DFT results

crystal; symmetry; case; method; lattice parameter a [Å]; c lattice constant [Å]; theoretical density [g/cm^3]; average nearest-neighbor distance ⟨d_NN⟩ [Å]; shortest bond length from Al to its first coordination sphere [Å]; maximum first-shell bond length around aluminum [Å]; expt.
EuAl₂Si₂; P3̄m1; uniaxial strain ∥ [0001]: +0.5%; DFT-PBE; 4.188; 7.037; 4.072; 2.628; 2.521; 2.590; unstrained EuAl2Si2 (P-3m1): a = 4.18, c = 7.252 Å (295 K, powder X-ray diffraction)